Formula; Symmetry; Case; observed; Method; Calculated band gap [eV]
Hf2SnGeO8; Cmmm; -; -; DD-RSH-CAM; 4.94
Np; P4/nmm; (001) biaxial strain, ε = +3.6%; unstrained Np (β, P4/nmm): band gap 0 eV (metallic, no gap); r2SCAN+SOC; 0.00
alpha-Ti; P63/mmc; shear strain of +4.5% between the [0001] and [11-20] directions; unstrained Ti (P63/mmc): band gap 0 eV (a metal, no gap); hybrid DFT (HSE06); 0.00
Co2C; Pbcn; on the lattice of Co2N; -; DFT-PBEsol; 0.00
SnSiN2; Ima2; -; -; GW (G0W0@r2SCAN); 1.21
Al3CoRu2; P4/mmm; -; -; hybrid DFT (HSE06); 0.00
Ni3Co6NbTi2; R3m; -; -; hybrid DFT (HSE06); 0.00
C2H6Cd; P21/c; pressure: 6 GPa; -; DFT (LDA); 3.54
ZrTe5; Cmcm; -0.75% [001] uniaxial strain; unstrained ZrTe5 (Cmcm): optical gap 0.07 eV (single crystal, sample B, sample-dependent absorption onset, optical conductivity); r2SCAN+rVV10; 0.00
NiAg2Mn2O6; R3; at 6 GPa; -; PBEsol+DMFT; 2.24
AlNb3N; Cmcm; -; -; HSEsol; 0.00
V2TiBaO8; P-3m1; -; -; r2SCAN+SOC; 2.65